Simulation summary

Pu-Pt compound PuPt5 [F-43m], substitutional palladium on the platinum site (6-fold site), 1 in 20 by HSE06 (remark: not the ground state) -> density of electronic states g(E) within roughly 0.4 eV on either side of the Fermi level 0.615 states/eV per atom, near-EF spin polarization 13.02 %, net μ_spin per cell 16.7 μB, largest local spin magnetic moment μ_spin 4.704 μB
scandium palladium telluride (ScPd5Te) [P4/mmm], substitutional iodine on the tellurium site, 1 in 4 by LDA -> density of electronic states g(E) within roughly 0.4 eV on either side of the Fermi level 0.425 states/eV per atom
Pd-Ga-Sn compound PdGa3Sn [P2_1/m], (010) slab, 3.9 Å film by HSEsol -> computed electronic band gap 0.00 eV
Ti-Rh compound Ti5Rh3 [P6_3/mcm], substitutional zirconium on the titanium site (8-fold site), 1 in 20 by MS-PBEl -> density of electronic states g(E) within roughly 0.4 eV on either side of the Fermi level 1.065 states/eV per atom
BaSbAsP [C2] by r2SCAN -> average distance between As and its 2 nearest neighbours 2.501 Å, average distance between P and its 2 nearest neighbours 2.440 Å
La-Ru-Cd compound La2Ru2Cd [Immm] by r2SCAN -> cell volume per atom 23.1 Å³/atom
orthorhombic perovskite scandium aluminate by HSE06 -> cell volume per atom 9.2 Å³/atom; vs measured: volume 9.30 Å³/atom (diffraction)
rubidium potassium silver phosphide (RbKAgP) [Amm2], neutral missing silver atom, 32-atom cell, from the pure elements by r²SCAN+D3(BJ)-ATM -> formation energy E_f 1.59 eV
Sc7Ge2Te2 [Imm2], neutral germanium self-interstitial, 33-atom cell by vdW-DF3-opt2 -> density of electronic states g(E) within roughly 0.4 eV on either side of the Fermi level 0.965 states/eV per atom
Pt-Ni compound Pt3Ni4 [Immm] by r2SCAN -> cell length a 2.693 Å, cell parameter along the b axis 3.571 Å, c lattice constant 18.60 Å, D_calc 15.23 g cm⁻³, mean nearest-neighbor separation 2.573 Å, shortest interatomic distance 2.540 Å
MgVCo2 [P4/mmm], (110) surface, 4.0 Å film by r2SCAN (remark: doubtful) -> density of electronic states g(E) within roughly 0.2 eV on either side of the Fermi level 0.630 states/eV per atom, near-EF spin polarization 7.81 %, largest local spin magnetic moment μ_spin 1.435 μB
AlB2P2As [C2] by PET-MAD-S 1.6 (machine-learned potential) -> lowest Γ-point phonon frequency excluding acoustic modes (imaginary reported as negative) 145.8 1/cm
CuClI [P-1], (100) slab, 12.1 Å film by PBEsol+DMFT -> maximum dynamically screened moment of a d shell in the paramagnetic state 0.031 μB, largest equal-time local magnetic moment of any d shell 0.335 μB, quasiparticle mass renormalization 1.003
magnesium rhodium arsenide (Mg4Rh7As6) [Im-3m], substitutional copper on the magnesium site, 1 in 8 by r2SCAN -> substitution energy 1.76 eV
LaRuRhAs2 [I-4m2], neutral Ru interstitial, 25-atom cell, from the pure elements by r2SCAN -> formation energy E_f 1.90 eV
ordered Ta0.25Nb0.75As0.25P0.75 [Cm], neutral arsenic-on-phosphorus antisite defect (site 6 of 6), 32-atom cell, from the pure elements by PBEsol -> formation energy E_f 0.86 eV